First-principles data

We ran DFT (PBE) on Sr2RuSnO6 [C2/m] (-1% (100) biaxial strain) and found that its calculated band gap is 0.00 eV.
When MgCdZn2O4 [Amm2] (+1.6% uniaxial strain along [010]) is calculated with HSE06@PBE, the calculated band gap is 2.26 eV.
Measurements on unstrained Ta2O5 (phase not stated) find a band gap of 4.0 eV. When tantalum pentoxide [Pbam] (+2.4% (010) biaxial strain) is calculated with HSE06@PBE, the calculated band gap is 4.78 eV.
Experimentally, RuSi (P213) has a band gap of 0.26 eV (electrical transport). We ran DFT (PBEsol) on B20 ruthenium monosilicide and found that its calculated band gap is 0.24 eV.
When MnAl2B6 [C2/m] is calculated with DFT (PBE), the calculated band gap is 0.00 eV.
When BaSr2Hf3O9 [P-3m1] is calculated with HSE06 hybrid DFT, the calculated band gap is 5.24 eV.
We ran DFT (PBEsol) on TaPdSi4 [F222] (at 20 GPa) and found that its calculated band gap is 0.00 eV.
We ran HSE06@PBE on W3MoSe8 [Pmm2] (uniaxial strain ∥ [100]: -0.8%) and found that its calculated band gap is 1.36 eV.
We ran HSEsol on In3ScO6 [R32] and found that its calculated band gap is 3.67 eV.
When ZrTiMo2Si4 [Pmm2] (+2% strain along the [001] axis, no transverse cell relaxation) is calculated with LAK, the calculated band gap is 0.00 eV.
When YGaN2 [P3m1] is calculated with GW (G0W0@LDA), the calculated band gap is 1.80 eV.
When hafnium germanate [Cmmm] is calculated with PBE+U, the calculated band gap is 1.50 eV.
When Ga5AlN6 [R3] (+1.6% uniaxial strain along [0001], other dimensions held) is calculated with HSE06@PBE, the calculated band gap is 3.14 eV.
We ran HSE06 hybrid DFT on ScBiAl2O6 [R3] (in the ScInAl2O6 lattice) and found that its calculated band gap is 4.27 eV.
We ran r2SCAN meta-GGA on AuSn2Sb2 [Aea2] (-1% (001) biaxial strain) (remark: doubtful: it relaxed to a cell whose proportions differ from the given one's by over 8%) and found that its calculated band gap is 0.00 eV.
When iron trigallide [P4_2/mnm] (+2.4% (001) biaxial strain) is calculated with DFT-LDA, the calculated band gap is 0.34 eV.
We ran r2SCAN meta-GGA on Al2CS [R3m] (uniaxial strain ∥ [1-100]: -0.5%) and found that its calculated band gap is 1.20 eV.
We ran GW (G0W0@PBE) on Pb2HfZrO6 [P4/mmm] and found that its calculated band gap is 2.67 eV.
Measurements on InS (orthorhombic, Pnnm) find a band gap of 1.9 eV. When InS [I4/mcm] is calculated with HSE06 hybrid DFT, the calculated band gap is 0.70 eV.
When CdMgSSe [P3m1] (at 4 gigapascals) is calculated with HSE06@PBE, the calculated band gap is 2.43 eV.
We ran HSE06@PBE on K3As5O9 [P31m] and found that its calculated band gap is 4.13 eV.
As measured, TiO2 (anatase, I41/amd) has a band gap of 3.2 eV (bulk value). We ran GLLB-SC on titanium dioxide [P4_2/nmc] and found that its calculated band gap is 4.58 eV.
We ran DFT (PBE) on GeTiO4 [Pmn2_1] and found that its calculated band gap is 1.68 eV.
When NiS (hexagonal NiAs-type, low-temperature phase, P63/mmc) is measured, the band gap is 0.15 eV (single crystal, optical reflectivity). When nickel(II) sulfide [P4_2/mmc] is calculated with DFT-LDA, the calculated band gap is 0.00 eV.
In the lab, Ba2ScTaO6 (Fm-3m) shows a band gap of 4.66 eV (powder, diffuse reflectance). We ran DFT (PBEsol) on double perovskite Ba2ScTaO6 and found that its calculated band gap is 3.08 eV.
Measurements on Ba2ZrTiO6 (alloy, Pm-3m) find a band gap of 3.3 eV (diffuse reflectance). When Ba2ZrTiO6 [P4/mmm] is calculated with r2SCAN meta-GGA, the calculated band gap is 2.24 eV.
We ran TPSS on YAl3O6 [R3] (-3.6% uniaxial strain along [0001], other dimensions held) and found that its calculated band gap is 5.17 eV.
When PdAu2Ag2Sb [P-4m2] is calculated with DFT (PBE), the calculated band gap is 0.00 eV.
We ran r2SCAN meta-GGA on Ta2Nb3C2N3 [Amm2] (+3.6% biaxial strain in the (001) plane) and found that its calculated band gap is 0.00 eV.
We ran HSE06@PBE on ZrSiC2 [P6_3mc] (-2% (10-10) biaxial strain) (remark: doubtful: the k-points may have missed a band edge, or a crossing of bands) and found that its calculated band gap is 1.45 eV.
We ran DFT (PBE) on Sr2ZrSnO6 [P4/mmm] and found that its calculated band gap is 3.36 eV.
In experiments on unstrained CaS (Fm-3m), the band gap is 4.4 eV (indirect). When rocksalt calcium sulfide [Fm-3m] (uniaxial strain ∥ [001]: +1%) is calculated with GW (G0W0@LDA), the calculated band gap is 4.27 eV.